First-principles data

Formula, Space group, System, Method, Remark, Result, expt.
ZnSbAsO, No. 129, P = 6 GPa, LDA, -, N(E) within ~0.2 eV of E_F 0.075 states/eV per atom, -
tin(II) telluride, No. 63, -, rev-vdW-DF2, -, lattice constant a 4.513 angstrom; unit cell dimension b 12.37 angstrom; lattice constant c 4.562 angstrom; mass density 6.423 g cm⁻³; mean NN distance 2.944 angstrom; shortest Sn–X distance (X any atom) 2.944 angstrom, SnTe (Fm-3m): density = 6.478 g/cm³
WAl12, Im-3, -, PBE, -, average volume per atom 17 Å^3/atom, -
TiReS₄, No. 187, -, rev-vdW-DF2, -, ΔE_f -0.9 eV atom⁻¹, -
BaCd4La, F-43m, -, PBE, -, N(E) within ~0.2 eV of E_F 0.692 states/eV per atom, -
zinc-blende cadmium sulphide, -, -0.5% biaxial strain parallel to (001), PET-OMat-S (machine-learned potential), -, average volume per atom 26 Å^3/atom, unstrained CdS (F-43m): volume = 24.81 Å³/atom (diffraction)
alpha-AgSbS2, C2/c, -1.5% uniaxial strain along [001], PBE, -, effective mass of electrons 0.59 mₑ, -
Fe3Pt4Ni5, Pmmm, -, MACE-MPA-0 (machine-learned potential), -, bulk modulus 213 GPa, -
NbV₃O₈, No. 71, -, PET-OMat-S (machine-learned potential), -, G_H 98.50 GPa; E_VRH 256.0 GPa, -
AuAgPdSn, No. 156, -, SevenNet-l3i5 (machine-learned potential), -, lowest zone-center optical phonon frequency (negative if imaginary) 64.52 cm⁻¹, -
Ge₇Si, No. 156, -, SCAN, doubtful: it includes the strain energy of another functional's geometry, ΔE_f 0.0 eV atom⁻¹, -
Be₂Cr, No. 194, -1.6% biaxial strain parallel to (101̄0), PBEsol, doubtful, N(E) within ~0.4 eV of E_F 0.373 states/eV per atom, -
ReSeTe, No. 156, -, LDA, -, net magnetic moment μ 0.0 μB/atom, -
TiTaCo₆, No. 123, under uniaxial strain of +1% in the [100] direction, PET-OMat-S (machine-learned potential), -, strain-induced change in total energy 0.592 meV/atom; axial stress under uniaxial loading (tensile positive) 1.642 GPa, -
CaGaSiH, P3m1, on the lattice of CaGaGeH, PBE, without LO-TO splitting, top zone-centre optical mode 1126 cm⁻¹, -
Li₆S₂HI, No. 5, +3% biaxial strain parallel to (001), PBEsol, -, distance from hydrogen to the furthest atom in its first coordination sphere 1.891 angstrom; (001) out-of-plane strain -2.616 %, -